Calculated properties

Calculations on CdMn4S5 [R-3m] (+1.5% biaxial strain in the (0001) plane) with PBEsol yield a volume per atom of 16.4 Å^3/atom.
Calculations on AlCoNiPt [Pmmm] (+1% uniaxial strain along [001]) with PBEsol yield a volume per atom of 12.3 Å^3/atom.
With optB88-vdW, we obtain for Ni3Sb2Sn2 [C2/m] (+1% biaxial strain in the (100) plane) a volume per atom of 19.4 Å^3/atom.
Calculations on Pt with GFN1-xTB (tight binding) yield a volume per atom of 17.3 Å^3/atom. When it is measured, the volume is 15.08 Å³/atom (diffraction).